Calculated properties

Sb4SeTe5 (space group R3m), As substituting for Te (site 2 of 5), 20% As; r2SCAN+D3(BJ); lattice parameter a 4.152 Å; c-axis lattice parameter 59.04 Å; average distance from the impurity site to the 3 nearest atoms 2.763 Å; change in cell volume per atom -7.091 %
orthorhombic CdTe (space group #59), (100) surface, t_film = 11.5 Å; PBEsol+D3; IP 5.5 eV [measured: CdTe (phase not stated): ionisation energy 5.78 eV (photothreshold)]
orthorhombic InAl2As3 (space group #31), (100) surface, t_film = 8.2 Å; rev-vdW-DF2 (remark: doubtful: it includes the strain energy of another functional's geometry); surface energy σ 0.8 J/m2
orthorhombic TiCo2NiSi2 (space group #31), neutral Va_Co defect (4-fold site), 24-atom supercell, referenced to the pure elements; MACE-MPA-0 (machine-learned potential); energy of formation 1.4 eV
monoclinic Pb4Cd3S7 (space group #8), neutral Va_Cd defect (site 3 of 3), 42-atom supercell, referenced to the pure elements; r²SCAN; energy of formation 2.6 eV
TiTaSb (space group I4/mmm), (001) surface, 21.4 Å film; vdW-DF-cx; work function 3.4 eV
tetragonal RuNiGe4 (space group #140), Ga_Ge defect, 12.5% Ga doping; HSE; density of states N(E) averaged over approximately EF ± 0.4 eV 0.303 states/eV per atom
trigonal BaCaZn2Ge2 (space group #164); GGA-PBEsol; density of states N(E) averaged over approximately EF ± 0.2 eV 0.202 states/eV per atom; G_Hill 31.63 GPa; Hill Young's modulus EH 75.94 GPa; elastic stiffness coefficient c11 122.3 GPa; elastic stiffness coefficient c12 22.70 GPa; elastic stiffness coefficient c13 33.73 GPa
tetragonal Y2Pd2In (space group #127), (100) surface, t_film = 3.8 Å; r²SCAN; surface energy σ 1.4 J/m2
RhPd5 (space group P4/mmm), (101) surface, 8.0 Å film; r²SCAN; work function 4.8 eV
monoclinic HfTa5Ir10 (space group #10); r²SCAN; density of states N(E) averaged over approximately EF ± 0.4 eV 0.546 states/eV per atom; alloy formation enthalpy from the Pbam parent compounds Hf3Ir5 and Ta3Ir5 17.36 meV/atom
monoclinic Cd5HgSe4Te2 (space group #8), neutral Cd_Te defect (next to 4 Cd), supercell size: 36 atoms; GGA-PBEsol; calculated maximum bandgap in the neighbourhood of the Fermi energy 0.210 eV; calculated ε(lowest unoccupied) − ε(highest occupied) 0.031 eV
xifengite (Fe5Si3), Co_Si defect, site fraction 1/12; GGA-PBEsol; substitutional energy 1.9 eV
triclinic Mg2Pb2Se3Te (space group #1), (010) surface, t_film = 4.2 Å; DFT-LDA; IP 5.4 eV
hexagonal Sc6CrTe2 (space group #189), S_Te defect, site fraction 1/6; r²SCAN; lattice parameter a 7.579 Å; c-axis lattice parameter 3.919 Å; average distance from the impurity site to the 9 nearest atoms 2.951 Å; change in cell volume per atom -2.491 %
trigonal Pd2AuSe3 (space group #164), Cu_Au defect, site fraction 1/6; HSE; density of states N(E) averaged over approximately EF ± 0.4 eV 0.215 states/eV per atom
rhombohedral InAl3As3Sb (space group #160), neutral In_i defect, supercell size: 32 atoms; HSE; calculated maximum bandgap in the neighbourhood of the Fermi energy 0.467 eV; calculated ε(lowest unoccupied) − ε(highest occupied) 0.000 eV
TaNbW2S8 (space group P3m1), neutral W vacancy (site 1 of 2), 36-atom cell, from the pure elements; rev-vdW-DF2 (remark: doubtful: it includes the strain energy of another functional's geometry); energy of formation 5.6 eV
tetragonal Zr2PdNi3In2 (space group #115), Ti_Zr defect, site fraction 1/8; PET-MAD-S 1.6 (machine-learned potential); substitutional energy 0.4 eV
rhombohedral SrAg6F8 (space group #148), Br_F defect (7-fold site), site fraction 1/16; HSE12s; calculated maximum bandgap in the neighbourhood of the Fermi energy 2.473 eV; calculated ε(lowest unoccupied) − ε(highest occupied) 2.473 eV
monoclinic W2Mo2Co (space group #8); BEEF-vdW; magnetic moment 0.4 μ_B/atom
orthorhombic Pd2Au5Zn (space group #55), neutral Au_Pd defect, supercell size: 32 atoms; HISS; density of states N(E) averaged over approximately EF ± 0.4 eV 0.200 states/eV per atom
hexagonal FePdNi6 (space group #187), neutral Va_Ni defect (site 2 of 2), supercell size: 24 atoms; GGA-PBEsol; avg. 1NN radial relaxation around the defect (+ outward, − inward) -0.019 Å; largest host-atom relaxation distance 0.102 Å
hexagonal NbCoP (space group #189), (10-10) surface, t_film = 20.8 Å; GGA-PBEsol; work function 3.9 eV
AuCu3-type UPb3 (space group Pm-3m); r2SCAN-L (remark: not the ground state); density of states N(E) averaged over approximately EF ± 0.4 eV 0.888 states/eV per atom; degree of spin polarisation around EF 29.92 %; highest spin moment of any atom 2.590 μ_B [measured: ordered moment 1.7 μB (polycrystal, for U, 4.2 K, powder neutron diffraction)]
monoclinic Cu2ZrS3 (space group #12), (110) surface, t_film = 10.9 Å; HISS; calculated electronic band gap 2.1 eV
Ca3Zn2Ge4 (space group C2/m), (110) surface, 11.7 Å film; PET-OMAD-S (machine-learned potential); surface energy σ 0.8 J/m2
monoclinic HfZrTa2Se8 (space group #12), 2D slab, N = 2 layers; r2SCAN+D3(BJ); density of states N(E) averaged over approximately EF ± 0.2 eV 0.364 states/eV per atom
A15 Mo3Pt, Nb_Mo defect, site fraction 1/24; r2SCAN+SOC; density of states N(E) averaged over approximately EF ± 0.4 eV 0.961 states/eV per atom
tetragonal LaPd4Sn2 (space group #136); MACE-MPA-0 (machine-learned potential); G_Hill 25.75 GPa; Hill Young's modulus EH 70.99 GPa; elastic stiffness coefficient c11 106.8 GPa; elastic stiffness coefficient c12 90.38 GPa; elastic stiffness coefficient c13 85.89 GPa; elastic stiffness coefficient c33 148.4 GPa
hcp Ba (space group #194), (0001) surface, t_film = 14.2 Å; GGA-PBEsol; density of states N(E) averaged over approximately EF ± 0.2 eV 1.768 states/eV per atom
TaVWSi6 (space group Fmm2); SCAN+rVV10; calculated electronic band gap 0.0 eV